DFT results

DFT-r2SCAN run on alpha-V₂O₅ finished: V/N = 13 A^3/atom; vs lab value: volume = 12.65 Å³/atom (diffraction)
B3LYP run on tetragonal MgTa₂O₆ [No. 136] finished: V/N = 12 A^3/atom; vs lab value: volume = 11.38 Å³/atom (diffraction)
r²SCAN+D4 run on FeB-type TiSi finished: V/N = 15 A^3/atom
vdW-DF3-opt2 run on orthorhombic CsYHgSe₃ [No. 63] finished: V/N = 31 A^3/atom; vs lab value: volume = 30.65 Å³/atom (153 K, diffraction)
DFT (LDA) run on triclinic Fe₂B₂O₅ [No. 2] finished: V/N = 9 A^3/atom
DFT-PBEsol run on monoclinic Tl₂BiP₂S₇ [No. 15] finished: V/N = 25 A^3/atom; vs lab value: volume = 25.30 Å³/atom (175 K, diffraction)
revPBE run on FeSi-type OsSi [No. 198] finished: V/N = 14 A^3/atom; vs lab value: volume = 13.22 Å³/atom (diffraction)
B3LYP run on AlB2-type YSi₂ finished: V/N = 20 A^3/atom; vs lab value: volume = 17.71 Å³/atom (diffraction)